Formula	Space group	Method	Remark	Result	experiment
LaCuOSe	P4/nmm	vdW-DF-cx	-	lattice parameter a 4.034 Å; c-axis lattice parameter 8.623 Å	a = 4.067, c = 8.801 Å
FeOCl	Pmmn	revPBE+D3	D3 may have made this false	local spin moment on Fe 3.43 μB	-
PtSe2	P-3m1	optB88-vdW	the same as without the splitting, since it is a metal in optB88-vdW	highest Γ-point phonon frequency including LO-TO splitting 211 1/cm	-
ScCl₃	R3̄	HSE06+D3	-	calculated minimum direct band gap 5.38 eV	-
CuSe3Br	Pmna	optB88-vdW	-	elastic stiffness constant C33 57.5 GPa; elastic stiffness constant C44 13.9 GPa; elastic stiffness constant C66 8.7 GPa	-
K₂Mo₂O₇	P1̄	BLYP	of the electrons alone, at long wavelengths	refractive index (RI) 1.75; birefringence 0.227	-
Cs₂PdSe₈	I4₁/acd	DFT-LDA	-	calculated energy band gap 1.03 eV	-
skutterudite RhSb₃	-	DFT-LDA	-	lattice parameter a 9.184 Å	a = 9.226 Å (skutterudite)